First-principles data

Crystal; Symmetry; Case; experiment; Functional; Remark; Result
BeCd₄SSe₄; R3m, No. 160; neutral H interstitial defect (Hᵢ), 40-atom host supercell; -; r²SCAN; -; maximum host-atom displacement Δr_max 0.805 angstrom
In₄NiSr; Cmcm, No. 63; -; -; HSE; doubtful: it includes the strain energy of another functional's geometry; formation enthalpy -0.37 eV atom⁻¹
Al₂Au₇Mg (110); I4/mmm, No. 139; d_slab = 6.4 Å; -; r²SCAN; -; calculated energy gap 0.00 eV
Cu₃Si; Pm3̄m, No. 221; -; -; HSE; -; "DOS within ~0.2 eV of EF 0.211 states/eV per atom; Fermi velocity averaged over the Fermi surface 13.13 10⁵ m/s"
Bi₂S₃ (0001); R3̄c, No. 167; d_slab = 6.2 Å; -; vdW-DF3-opt2; -; ionization potential 5.24 eV
GdNbO4; I41/a; -; GdNbO4 (monoclinic fergusonite, C2/c): band gap 4.93 eV (powder, UV-vis diffuse reflectance); HSEsol; -; calculated energy gap 5.43 eV
Fe₇Mn; Cmmm, No. 65; -; -; GGA-PBEsol; -; "polycrystalline longitudinal sound velocity 6.559 km s⁻¹; polycrystalline transverse sound velocity 3.524 km s⁻¹; θD from the mean sound velocity 530.0 K"
GdP5; P21/m; (001) surface, 5.2 Å film; -; r²SCAN; -; maximum site-projected spin moment 7.120 μB
C₂InNb₄Se; P6̄m2, No. 187; substitutional N impurity at the C site (NC), doped with 12.5% nitrogen; -; GGA-PBEsol; -; DOS within ~0.4 eV of EF 0.452 states/eV per atom
CrN₃U₂; Immm, No. 71; substitutional S impurity at the N site (SN) (next to 2 Cr), doped with 6.67% sulfur; -; TASK; -; "DOS within ~0.4 eV of EF 1.069 states/eV per atom; near-EF spin polarization 67.28 %; net spin magnetic moment per cell 33.68 μB; maximum site-projected spin moment 2.810 μB"
Ru3Ir2Cu2Al3; P-1; neutral Ru vacancy (8-fold site), 30-atom cell; -; r²SCAN; -; DOS within ~0.4 eV of EF 0.806 states/eV per atom
Au3SnBi3; -; (10-11) film, about 14 Å thick (on the ordered crystal's own axes), with Pb for the outermost Bi; -; GGA-PBEsol; -; calculated energy gap 0.00 eV
CuHf₄Ir₃; I4/mmm, No. 139; -; -; GGA-PBEsol; -; compression modulus 183 GPa
BeS₄Zn₃; P4̄3m, No. 215; substitutional Ga impurity at the Zn site (GaZn), 1 of 12 replaced; -; HSE; -; "calculated largest spacing between adjacent energy levels near the Fermi level 2.595 eV; calculated electronic gap between occupied and empty levels 0.556 eV; net spin magnetic moment per cell 1 μB; maximum site-projected spin moment 0.279 μB"
O1-NiO₂; P3̄m1, No. 164; substitutional Cu impurity at the Ni site (CuNi), 1 of 9 replaced; -; DD-r2SCANH; -; "calculated electronic gap between occupied and empty levels 0.000 eV; net spin magnetic moment per cell 1 μB; maximum site-projected spin moment 0.675 μB"
Al₂Ga₂NP₃; Cm, No. 8; -; -; GGA-PBEsol; -; formation enthalpy -0.51 eV atom⁻¹
Fe₃Mn₂Pd (010); C2/m, No. 12; d_slab = 3.5 Å; -; GGA-PBEsol; -; net magnetic moment μ 2.80 μB per atom
Fe₄Ni; -; film with its surfaces parallel to the (101̄1) planes, ~8 Å slab cut parallel to {733} of the cubic parent structure, with Cu occupying the outermost Fe sites; -; GGA-PBEsol; -; "average nearest-neighbor distance 2.382 angstrom; distance between the outermost atomic planes 8.283 angstrom; substituent–host nearest-neighbor distance in the film 2.421 angstrom"
AlFe₂Zn (100); I4̄m2, No. 119; d_slab = 5.4 Å; -; vdW-DF2; -; net magnetic moment μ 1.16 μB per atom
RhSb3S8; R-3m; -; -; r2SCAN+D3(BJ); -; DOS within ~0.4 eV of EF 0.403 states/eV per atom
HfN₆Ti₄Zr; P3m1, No. 156; -; -; r²SCAN; -; "cell parameter a 3.080 angstrom; unit-cell edge length c 15.02 angstrom"
CoNi₂Pd; I4̄m2, No. 119; -; -; HSE; doubtful: it includes the strain energy of another functional's geometry; formation enthalpy -0.12 eV atom⁻¹
M'-type O₄TaY; -; -; optical gap 5.1 eV (at an unstated temperature, from absorption and luminescence, on a powder); evGW0@r2SCAN; -; "calculated largest spacing between adjacent energy levels near the Fermi level 6.240 eV; calculated electronic gap between occupied and empty levels 6.240 eV"
AlAs₂In₄Sb₃ (100); Imm2, No. 44; d_slab = 6.6 Å; -; HSE; -; calculated smallest valence-to-conduction band gap at the same k-point 1.144 eV
BiBrMnS₂; C2/m, No. 12; -; -; r2SCAN+rVV10; not the ground state; net magnetic moment μ 1.00 μB per atom
LaLuO₆Sc₂; Imm2, No. 44; substitutional Hf impurity at the Sc site (HfSc), 1 of 6 replaced; -; HSE; -; "calculated largest spacing between adjacent energy levels near the Fermi level 5.350 eV; calculated electronic gap between occupied and empty levels 0.000 eV"
Ga₂IrLaPt; Cmme, No. 67; substitutional Au impurity at the Pt site (AuPt), 1 of 6 replaced; -; GGA-PBEsol; -; DOS within ~0.4 eV of EF 0.519 states/eV per atom
NiPdTe (010); Pnma, No. 62; d_slab = 3.7 Å; -; DFT-LDA; -; ionization potential 4.61 eV
HgIr₂Mo; P4/mmm, No. 123; -; -; r²SCAN; -; "elastic modulus C33 305.2 GPa; elastic modulus C44 70.60 GPa; Poisson's ratio (Voigt–Reuss–Hill average) 0.324; polycrystalline longitudinal sound velocity 4.411 km s⁻¹; polycrystalline transverse sound velocity 2.251 km s⁻¹; θD from the mean sound velocity 298.4 K"
AlMo; Fd3̄m, No. 227; substitutional Ge impurity at the Al site (GeAl), 1 of 16 replaced; -; DFT-LDA; doubtful: it includes the strain energy of another functional's geometry; energy of substitution 0.86 eV
Al₃AsGa₄Sb₆; P1, No. 1; neutral Ga vacancy (VGa) (site 4 of 4), 42-atom supercell, elemental reference states; -; OFR2; doubtful: it includes the strain energy of another functional's geometry; defect formation enthalpy ΔHf 2.47 eV
CaNi₂P₄ (100); Fddd, No. 70; d_slab = 3.8 Å; -; GGA-PBEsol; -; surface energy 0.93 J m⁻²